First-principles data

Formula	Space group	System	Functional	Remark	Result	measured
Li2ZnBr2I2	P1, no. 1	-	GGA-PBEsol	-	static dielectric constant ε0 5.5	-
Ir-Rh compound IrRh4	I4/m, no. 87	-	SCAN	-	DOS near EF (about ±0.2 eV) 1.187 states/eV per atom	-
C20H28Se4	P-1, no. 2	at the lattice parameters of C20H28S4	rVV10	doubtful: the cell isn't fully relaxed	calculated electronic band gap 0.79 eV	-
Pt-Cu-Al compound Pt3Cu2Al	Cmmm, no. 65	-	HISS	-	calculated electronic band gap 0.00 eV	-
Ge7Si6C3	R3m, no. 160	under 12 GPa	MACE-MPA-0 (machine-learned potential)	-	volume per atom 15.9 Å^3/atom	-
tungsten chromium platinum phosphide WCr2PtP	P4/mmm, no. 123	-	TM	-	volume per atom 15.4 Å^3/atom	-
Ni3Sn-type Ni3In	-	-	GGA-PBEsol	-	volume per atom 12.5 Å^3/atom	-
Zn5Te2SSe2	P1, no. 1	P1 ordered phase, 50% dissimilar pairs	HSE	-	calculated electronic band gap 2.21 eV	-
Pb2Sc2O5	C2/m	-	GGA-PBEsol	-	formation enthalpy -2.41 eV/atom	-
Mg-Sc-Bi compound MgScBi	P4/nmm, no. 129	-	HSE	doubtful: it includes the strain energy of another functional's geometry	formation enthalpy -0.48 eV/atom	-
Sc-Zr-Ag compound Sc4ZrAg	P4/mmm, no. 123	-	PET-OMat-S (machine-learned potential)	-	volume per atom 23.0 Å^3/atom	-
calcium rhenium oxide Ca3Re2O7	I4/mmm, no. 139	-	vdW-DF-cx	doubtful: it includes the strain energy of another functional's geometry	formation enthalpy -2.40 eV/atom	-
Hf2TeSeH2Br2	Pm, no. 6	-	DD-RSH-CAM	-	calculated electronic band gap 2.42 eV	-
titanium rhodium zinc germanide TiRh4Zn2Ge	P4/mmm, no. 123	under biaxial strain of -2% in the (001) plane	GGA-PBEsol	-	DOS near EF (about ±0.2 eV) 0.241 states/eV per atom; average in-plane stress (tensile positive) -2.772 GPa	-
CBrN	I4mm, no. 107	-	rVV10	without LO-TO splitting	highest Γ-point phonon frequency 2160 cm^-1	CBrN (Pmmn): highest zone-centre phonon 2190 cm⁻¹ (polycrystal, 78 K, Raman)
NaLiV2Se3S	C2/m	-	r²SCAN	-	volume per atom 17.3 Å^3/atom	-